Computed values

BiInSe3 [R3m] was studied in PBE+D3(BJ), where its lattice constant a equals 4.053 Å, its lattice constant c equals 27.93 Å, its density equals 7.028 g/cm³, its mean distance to the nearest neighbour equals 2.794 Å and its mean spacing of the layers equals 9.311 Å.
trigonal HgMg3S2Se2 [P3m1] was studied in r2SCAN, where its lattice constant a equals 4.155 Å and its lattice constant c equals 13.50 Å.
Within r2SCAN+D3(BJ), Zr substituting for Hf (Zr_Hf) in beta-HfNI (sublattice concentration 1/8) is found to have a lattice constant a of 3.685 Å, a lattice constant c of 31.49 Å, a mean distance from the doped site to its 4 nearest neighbours of 2.179 Å and a change in volume per atom of 0.325 %.
Within LDA, monoclinic YSc5N6 [C2/m] is found to have a lattice constant a of 10.55 Å, a lattice constant b of 3.180 Å, a lattice constant c of 9.007 Å, a density of 4.831 g/cm³, a mean distance to the nearest neighbour of 2.203 Å and a β of the conventional cell of 115.2 °.
As measured, Sb2Te3 (R-3m) has a density of 6.57 g/cm³. Within PBE+D3(BJ), Sb2Te3 [Pnma] is found to have a lattice constant a of 12.49 Å, a lattice constant b of 4.218 Å, a lattice constant c of 12.02 Å, a density of 6.572 g/cm³, a mean distance to the nearest neighbour of 2.911 Å and a mean spacing of the layers of 6.244 Å.
Within PBE, O substituting for N (O_N) (next to 4 Hf, 1 Ti and 1 Zr) in tetragonal HfZrTiN3 [I4mm] (x_O = 6.67%) is found to have a lattice constant a of 3.171 Å, a lattice constant c of 13.49 Å, a mean distance from the doped site to its 6 nearest neighbours of 2.335 Å and a change in volume per atom of 0.209 %.
orthorhombic TiCoPt2Al2 [Amm2] was studied in PBE, where its lattice constant a equals 3.960 Å, its lattice constant b equals 3.884 Å and its lattice constant c equals 11.15 Å.
monoclinic HgZnSeSO8 [Pm] was studied in PBEsol, where its lattice constant a equals 4.857 Å, its lattice constant b equals 6.368 Å and its lattice constant c equals 4.886 Å.
In the lab, Fe (Fm-3m) shows a = 3.591 Å (γ, fcc, 295 K). In the lab, Fe (Im-3m) shows a density of 7870 kg/m³ (at STP). Within PBEsol, Fe [Fm-3m] (remark: doubtful) is found to have a lattice constant a of 3.404 Å, a density of 9.407 g/cm³, a mean distance to the nearest neighbour of 2.407 Å and a shortest distance between two atoms of 2.407 Å.
trigonal IrCo3Ru2 [P-3m1] was studied in PBEsol, where its lattice constant a equals 2.615 Å, its lattice constant c equals 12.40 Å, its density equals 12.91 g/cm³, its mean distance to the nearest neighbour equals 2.509 Å and its shortest distance between two atoms equals 2.442 Å.
Within PBEsol, trigonal PdTeSe [P3m1] is found to have a lattice constant a of 3.899 Å and a lattice constant c of 4.878 Å.
Ge substituting for Si (Ge_Si) in willemite-II Si3N4 (sublattice concentration 1/12) was studied in r2SCAN, where its lattice constant a equals 6.472 Å, its mean distance from the doped site to its 4 nearest neighbours equals 1.841 Å and its change in volume per atom equals 1.426 %.
monoclinic SiCO4 [P21] was studied in PBEsol, where its lattice constant a equals 4.478 Å, its lattice constant b equals 4.268 Å and its lattice constant c equals 6.211 Å.
Mg substituting for Al (site 2 of 4) in InAl2Sb3 [P1] (1 in 8) was studied in r2SCAN, where its lattice constant a equals 4.473 Å, its lattice constant b equals 7.686 Å, its lattice constant c equals 11.88 Å, its mean distance from the doped site to its 4 nearest neighbours equals 2.776 Å and its change in volume per atom equals 0.973 %.
Within PBE, Mg substituting for Si (Mg_Si) (next to 2 Ge and 2 Si) in orthorhombic GeSi5 [Imm2] (sublattice concentration 1/25) is found to have a lattice constant a of 3.907 Å, a lattice constant b of 11.70 Å, a lattice constant c of 5.580 Å, a mean distance from the doped site to its 4 nearest neighbours of 2.580 Å and a change in volume per atom of 1.708 %.
Bi substituting for Ti (Bi_Ti) in orthorhombic Ti2HfCN2 [Immm] (with 10% bismuth and -0.8% equibiaxial strain parallel to (100) in the ordered crystal's frame) was studied in PBEsol, where its lattice constant a equals 3.157 Å, its lattice constant b equals 4.355 Å, its lattice constant c equals 9.097 Å, its mean distance from the doped site to its 6 nearest neighbours equals 2.322 Å and its change in volume per atom equals 2.491 %.
trigonal TiPdGe [P31m] was studied in PBE, where its lattice constant a equals 6.650 Å and its lattice constant c equals 3.726 Å.
Within PBE, rhombohedral PbSnSSe [R3m] is found to have a lattice constant a of 4.264 Å and a lattice constant c of 21.33 Å.
Within PBE, tetragonal CaPbTe2 [P4/mmm] is found to have a lattice constant a of 4.589 Å and a lattice constant c of 6.481 Å.
As substituting for O (As_O) (site 3 of 3) in trigonal Na14Mn2O9 [P-3] (sublattice concentration 1/9) was studied in PBEsol, where its lattice constant a equals 6.830 Å, its lattice constant c equals 9.787 Å, its mean distance from the doped site to its 8 nearest neighbours equals 2.762 Å and its change in volume per atom equals 11.36 %.
Within PBEsol, Al substituting for Si in Ge3Si3N8 [R3] (1 in 6) is found to have a lattice constant a of 9.433 Å, a lattice constant c of 5.782 Å, a mean distance from the doped site to its 4 nearest neighbours of 1.878 Å and a change in volume per atom of 1.478 %.
Within PBE+D3(BJ), Cl substituting for Te (Cl_Te) (next to 3 Sc) in rhombohedral ScSbSeTe2 [R3m] (x_Cl = 25%) is found to have a lattice constant a of 3.949 Å, a lattice constant c of 30.50 Å, a mean distance from the doped site to its 3 nearest neighbours of 2.708 Å and a change in volume per atom of -1.046 %.
Within PBEsol, monoclinic GaAlO3 [C2/m] is found to have a lattice constant a of 12.11 Å, a lattice constant b of 3.000 Å, a lattice constant c of 5.718 Å and a β of the conventional cell of 103.5 °.
Within PBEsol, Mo substituting for Zr (Mo_Zr) in hexagonal ZrTaB4 [P6/mmm] (sublattice concentration 1/4) is found to have a lattice constant a of 3.105 Å, a lattice constant c of 6.718 Å, a mean distance from the doped site to its 12 nearest neighbours of 2.479 Å and a change in volume per atom of -1.829 %.
rhombohedral Li2MgMnPd4 [R-3m] was studied in PBEsol, where its lattice constant a equals 4.279 Å and its lattice constant c equals 21.00 Å.
Within PBE+D3(BJ), Se substituting for Br (next to 2 Hg) in CdHgBr4 [P-4m2] (under +0.75% of biaxial strain in the (001) plane, 1 in 16) is found to have a lattice constant a of 4.205 Å, a lattice constant c of 11.13 Å, a mean distance from the doped site to its 2 nearest neighbours of 2.562 Å and a change in volume per atom of -1.176 %.
As substituting for C (As_C) (next to 1 Si and 3 Ta) in trigonal TaSiC2 [P3m1] (x_As = 25%) was studied in PBEsol, where its lattice constant a equals 3.211 Å, its lattice constant c equals 12.17 Å, its mean distance from the doped site to its 4 nearest neighbours equals 2.507 Å and its change in volume per atom equals 11.68 %.
Si substituting for P (Si_P) in tetragonal ZnSnP2 [P-4m2] (sublattice concentration 1/16) was studied in PBE, where its lattice constant a equals 4.046 Å, its lattice constant c equals 5.690 Å, its mean distance from the doped site to its 4 nearest neighbours equals 2.489 Å and its change in volume per atom equals 0.336 %.
Nb substituting for Ta (Nb_Ta) in orthorhombic Ta2O5 [Cmmm] (sublattice concentration 1/8) was studied in PBEsol, where its lattice constant a equals 3.844 Å, its lattice constant b equals 13.02 Å, its lattice constant c equals 3.863 Å, its mean distance from the doped site to its 6 nearest neighbours equals 1.994 Å and its change in volume per atom equals -0.081 %.
tetragonal MnCuCdAl [P4mm] was studied in PBEsol, where its lattice constant a equals 2.833 Å, its lattice constant c equals 7.105 Å, its density equals 7.508 g/cm³, its mean distance to the nearest neighbour equals 2.608 Å and its shortest distance between two atoms equals 2.543 Å.
Measurements on Cu2O (Pn-3m) find a = 4.268 Å (cuprite, simple cubic, powder, 293 K, quoted earlier experiment). Within PBE, cuprite Cu2O is found to have a lattice constant a of 4.309 Å.
Measurements on YNi2B2C (I4/mmm) find a = 3.527, c = 10.553 Å (100 K). YNi2B2C [I4/mmm] was studied in PBEsol, where its lattice constant a equals 3.502 Å, its lattice constant c equals 10.32 Å, its density equals 6.292 g/cm³, its mean distance to the nearest neighbour equals 1.847 Å and its shortest distance between two atoms equals 1.493 Å.